Simulation summary

| crystal | symmetry | functional | result | experimental value |
|---|---|---|---|---|
| BaRuTeO6 | P312 | DFT (r2SCAN) | largest spin moment within a sphere 1.16 μB | - |
| Ba2SrY2Cu2PtO10 | C2/m, monoclinic | r2SCAN+U | largest spin moment within a sphere 0.64 μB | - |
| full-Heusler Fe2TiSb | - | DFT (r2SCAN) | largest spin moment within a sphere 1.72 μB | - |
| Cr3Ga | Pm-3n, cubic | DFT (r2SCAN) | largest spin moment within a sphere 2.96 μB | - |
| Pd2VO6 | P42/mnm, tetragonal | DFT (r2SCAN) | largest spin moment within a sphere 0.57 μB; best other order less best altermagnet -21 meV per magnetic atom | - |
| LiCrMo2O8 | P-1, triclinic | r2SCAN+U | largest spin moment within a sphere 2.38 μB | ordered moment 2.3 μB (for Cr, low-temperature neutron diffraction) |
| Ni2(SO4)3 | R-3, rhombohedral | r2SCAN+U | largest spin moment within a sphere 1.78 μB | - |
| Ti4Cr3Mn5 | Amm2, orthorhombic | DFT (r2SCAN) | largest spin moment within a sphere 2.59 μB | - |
| A-site-ordered perovskite YCu3Fe4O12 | - | r2SCAN+U | largest spin moment within a sphere 3.90 μB; best other order less best altermagnet -58 meV per magnetic atom | - |
| Li2VI4 | Cmmm, orthorhombic | r2SCAN+U+rVV10 | largest spin moment within a sphere 2.71 μB | - |
| Y2ZrIn3 | P4/mmm | DFT (r2SCAN) | largest spin moment within a sphere 0.28 μB | - |
| V4Cr3Ru2 | P-3m1, trigonal | DFT (r2SCAN) | largest spin moment within a sphere 2.23 μB | - |
| NaBa2PuO6 | Fm-3m, cubic | r2SCAN+U | largest spin moment within a sphere 1.22 μB | - |
| TiPtZn | P63/mmc | DFT (r2SCAN) | largest spin moment within a sphere 0.39 μB | - |
| FeRh6Zn | P4/mmm, tetragonal | DFT (r2SCAN) | largest spin moment within a sphere 3.34 μB | - |
| UB12H12 | P31c, trigonal | DFT (r2SCAN) | largest spin moment within a sphere 2.98 μB; mean spin splitting in the top 1 eV of filled states 0.001 eV; mean spin splitting in the bottom 1 eV of empty states 0.015 eV; best other order less best altermagnet 1.3 meV per magnetic atom | - |
| SrFeIO6 | P312 | DFT (r2SCAN) | largest spin moment within a sphere 3.93 μB | - |
| Y2Mg2Co | C2/c, monoclinic | DFT (r2SCAN) | largest spin moment within a sphere 1.23 μB | - |
| Ca3OsO6 | P21/c, monoclinic | DFT (r2SCAN) | largest spin moment within a sphere 0.89 μB; best other order less best altermagnet -34 meV per magnetic atom | - |
| MgMnIr2 | P4/mmm, tetragonal | DFT (r2SCAN) | largest spin moment within a sphere 3.57 μB | - |
| MnRh6Pd | P4/mmm, tetragonal | DFT (r2SCAN) | largest spin moment within a sphere 3.63 μB | - |
| V2Ni9Ge | P4/mmm, tetragonal | DFT (r2SCAN) | largest spin moment within a sphere 0.72 μB | - |
| rhombohedral GdOF | - | DFT (r2SCAN) | largest spin moment within a sphere 6.87 μB | - |
| U3Si2 | P4/mbm, tetragonal | DFT (r2SCAN) | largest spin moment within a sphere 2.13 μB; best other order less best altermagnet -32 meV per magnetic atom | - |